Computed values

compound & space group & system & experimental value & method & remark & result \\
\hline
NbScO4 & Cmmm, #65 & uniaxial strain ∥ [010]: -1.5% & - & GGA-PBE & - & volume 12 Å³ per atom \\
Fe & Fm-3m, #225 & - & Fe (Im-3m): saturation moment per atom = 2.221 μB (0 K) & GGA-PBEsol & doubtful & net magnetic moment 0.4 μB per atom \\
Ni2IrSi6 & P-3m1, #164 & - & - & SevenNet-0 (machine-learned potential) & - & elastic constant C44 10.20 GPa \\
GaN & - & +2% biaxial strain parallel to (0001) & unstrained GaN (P63mc): volume = 11.52 Å³/atom (diffraction) & SevenNet-l3i5 (machine-learned potential) & - & volume 12 Å³ per atom \\
TiZrHfN3 & Imm2, #44 & +1.6% [100] uniaxial strain, lateral dimensions fixed & - & GGA-PBEsol & - & density of states within about 0.2 eV of the Fermi level 0.388 states/eV per atom; energy relative to the unstrained cell 4.148 meV/atom; uniaxial stress, positive in tension 7.480 GPa \\
Li12Bi4SO11 & Amm2 & - & - & GGA-PBEsol & - & density 5.368 g/cm³; mean distance to the nearest neighbour 1.941 Å; lattice constant a 3.279 Å; lattice constant b 14.49 Å; lattice constant c 14.68 Å; mean distance from the Bi site to its 4 nearest neighbours 2.298 Å \\
PbMg2 & Fm-3m, #225 & at 8 gigapascals & PbMg2 (Fm-3m) at ambient pressure: a = 6.836 Å (300 K); PbMg2 (antifluorite, Fm-3m) at ambient pressure: density = 5.1 g/cm³ & r²SCAN & - & lattice constant a 6.512 Å; density 6.153 g/cm³; mean distance to the nearest neighbour 2.820 Å; shortest distance from Mg to its first shell of neighbours 2.820 Å; longest distance from Mg to its first shell of neighbours 2.820 Å; change in volume -13.06 % \\
Mo2WZrN4 & P-3m1, #164 & -2.4% biaxial strain parallel to (0001) & - & PET-OMat-S (machine-learned potential) & - & energy relative to the unstrained cell 24.37 meV/atom; mean in-plane stress, positive in tension -16.53 GPa \\
FeSi & Fm-3m, #225 & - & FeSi (phase not stated): saturation moment per atom = 0.1 μB (5 K, disordered alloy, per Fe atom, magnetisation measurements) & GGA-PBE & not the ground state & net magnetic moment 0.6 μB per atom \\
ordered Ga0.5Al0.5Bi & P-4m2, #115 & constrained to the GaAlSb2 lattice & - & HSEsol+SOC & - & calculated band gap 0.0 eV \\
NiCo2Ir & P4/mmm, #123 & - & - & WC & not the ground state & net magnetic moment 1.0 μB per atom \\
Ga3AlO6 & R3 & +2% biaxial strain in the (0001) plane, other dimensions held & - & PET-OMat-S (machine-learned potential) & - & energy relative to the unstrained cell 12.13 meV/atom; mean in-plane stress, positive in tension 9.534 GPa \\
WTiO4 & Cmmm & at 2 GPa & - & GGA-PBEsol & - & longest distance from W to its first shell of neighbours 2.010 Å; change in volume -0.759 % \\
PdTa2Se6 & - & free-standing 2D crystal, in-plane uniaxial ε = +1.6%, ⊥ shortest lattice translation & - & GGA-PBEsol & - & density of states within about 0.2 eV of the Fermi level 0.162 states/eV per atom; energy relative to the unstrained cell 2.072 meV/atom; uniaxial stress, positive in tension 1.213 N/m \\
VTaO4 & Cmmm, #65 & - & - & GGA-PBEsol & not the ground state & volume 11 Å³ per atom \\
TaY2AsO8 & Cm, #8 & -1% biaxial strain parallel to (100) & - & PET-OMAD-S (machine-learned potential) & - & energy relative to the unstrained cell 2.218 meV/atom; mean in-plane stress, positive in tension -2.984 GPa \\
Hf2ZrTiO8 & Pmm2 & - & - & MACE-MPA-0 (machine-learned potential) & - & volume 11 Å³ per atom \\
Ga3P2N & Cc, #9 & - & - & GGA-PBEsol & - & volume 17 Å³ per atom \\
ordered BaSn0.5Ge0.5F6 & C2/m, #12 & - & - & optB86b-vdW & - & hole mass (harmonic mean over directions) 3.140 m_e \\
CaHBr & P63/mmc, #194 & constrained to the CaHI lattice & - & PBE0@PBE & - & calculated smallest direct gap 5.614 eV \\
KScHf2O6 & Amm2 & - & - & SevenNet-l3i5 (machine-learned potential) & - & formation energy -3.1 eV per atom \\
akimotoite (MgSiO3) & - & (0001) in-plane biaxial strain of -3%, no out-of-plane cell relaxation & - & GGA-PBEsol & doubtful & hole mass (harmonic mean over directions) 2.774 m_e \\
D022 Al3Nb & - & - & - & GGA-PBE & - & density of states within about 0.2 eV of the Fermi level 0.136 states/eV per atom \\
S & P3221, #154 & - & S (Fddd): volume = 25.32 Å³/atom (diffraction) & r²SCAN+D3(BJ) & - & volume 25 Å³ per atom \\